Computed values

Compound; Symmetry; Case; Functional; Remark; Result; measured
LiClO4; Pnma; -; PBEsol; -; enthalpy of formation -0.69 eV atom⁻¹; formation enthalpy = -381 kJ/mol (298.15 K, evaluated thermochemical table)
beta-Si2Th; -; -; LAK; -; "a-axis length 4.111 Å; c-axis lattice parameter 4.236 Å"; a = 4.136, c = 4.126 Å (hexagonal)
rock-salt TeTm; -; 4f electrons not frozen in the core; PBE0; -; a-axis length 6.414 Å; a = 6.34 Å (NaCl type)
B2 ScCu; Pm-3m; -; r²SCAN; -; cohesive energy (Ec) 4.23 eV atom⁻¹; -
orthorhombic CV2; -; -; HSE06; -; "a-axis length 4.443 Å; b-axis length 5.763 Å; c-axis lattice parameter 4.936 Å"; a = 4.567, b = 5.744, c = 5.026 Å (diffraction, on the paper's own axes)
cubic copper fluoride (CuF); F-43m, cubic; -; r²SCAN+D3; -; a-axis length 4.757 Å; -
γ′-Fe4N; Pm-3m, cubic; -; RPBE; -; enthalpy of formation 0.02 eV atom⁻¹; formation enthalpy = -10.46 kJ/mol
tetragonal silver copper sulfide (Ag3CuS2); I41/amd, tetragonal; structure from r2SCAN relaxation; TASK; -; calculated band-gap energy 0.91 eV; band gap = 1.05 eV (tetragonal, 298 K, direct, approximate value)
hexagonal Bi2Ge3O9; P63/m, hexagonal; -; rVV10; -; enthalpy of formation -1.60 eV atom⁻¹; -
cubic barium strontium titanium oxide (BaSrTi2O6); Fm-3m, cubic; -; revPBE; -; cell volume per atom 12.8 Å^3/atom; -
orthorhombic cesium thulium zinc telluride (CsTmZnTe3); Cmcm, orthorhombic; -; RPBE; -; cell volume per atom 39.6 Å^3/atom; volume = 34.86 Å³/atom (153 K, diffraction)
AuCu3-type Pt3Y; -; -; HSE06; -; enthalpy of formation -1.11 eV atom⁻¹; formation enthalpy = -347.6 kJ/mol, or -0.9007 eV/atom (direct synthesis calorimetry)
hexagonal close-packed Tm; -; -; r²SCANh; perhaps far from converged in the k-mesh; "G_iso 37.2 GPa; Young's modulus (isotropic average) 88.5 GPa; isotropic Poisson ratio ν 0.190; elastic modulus C11 99.9 GPa; elastic modulus C12 33.1 GPa; elastic modulus C13 14.3 GPa"; shear modulus = 30.5 GPa (hexagonal), Young's modulus = 74.8 GPa (hcp), Poisson's ratio = 0.213 (hcp, 300 K), C11 = 92.5 GPa (ultrasonic velocities at room temperature), C12 = 33.5 GPa (ultrasonic velocities at room temperature)
orthorhombic bismuth tantalum oxide (BiTaO4); Pnna, orthorhombic; -; HSEsol; -; calculated band-gap energy 4.49 eV; BiTaO4 (phase not stated): band gap = 2.7 eV
MnP-type CoP; -; -; MS2; -; magnetic moment 0.14 μB per atom; -
spinel Ga2O4Zn; Fd-3m, cubic; -; vdW-DF-cx; without LO-TO splitting; highest phonon wavenumber at q = 0 (without LO–TO splitting) 682 cm^-1; highest zone-centre phonon = 714 cm⁻¹ (Raman)
phenakite (Be2O4Si); -; -; PBE+D3; -; "G_iso 96.9 GPa; Young's modulus (isotropic average) 247 GPa; isotropic Poisson ratio ν 0.274; elastic modulus C11 315 GPa; elastic modulus C12 136 GPa; elastic modulus C13 88.4 GPa"; shear modulus = 98.9 GPa (phenacite, single crystal, 298 K, isotropic average), C11 = 341.9 GPa, C12 = 148 GPa (phenacite, single crystal, 298 K), C13 = 136 GPa (phenacite, single crystal, 298 K)
chalcopyrite AgAlSe2; I-42d, tetragonal; -; HSE06; -; enthalpy of formation -0.77 eV atom⁻¹; -
tetragonal scheelite BiO4V; I41/a, tetragonal; structure from r2SCAN relaxation; PBE0; -; calculated direct gap Eg^dir 4.08 eV; -
rutile F2Fe; -; -; PBEsol; -; "G_iso 38.5 GPa; Young's modulus (isotropic average) 103 GPa; isotropic Poisson ratio ν 0.340; elastic modulus C11 170 GPa; elastic modulus C12 68.4 GPa; elastic modulus C13 75.2 GPa"; C11 = 126.5 GPa (1.5 K), C12 = 98.72 GPa (1.5 K), C13 = 88.81 GPa (298 K)
defect chalcopyrite Ga2S4Zn; -; -; r²SCAN; -; enthalpy of formation -0.90 eV atom⁻¹; -
hexagonal GaInO3; -; -; rev-vdW-DF2; -; enthalpy of formation -1.84 eV atom⁻¹; -
tetragonal copper antimonide (Cu2Sb); P4/nmm, tetragonal; -; vdW-DF3-opt2; -; cell volume per atom 16.4 Å^3/atom; volume = 16.28 Å³/atom (diffraction)
orthorhombic BaO8SeV2; Pnma, orthorhombic; -; optB86b-vdW; -; enthalpy of formation -2.29 eV atom⁻¹; -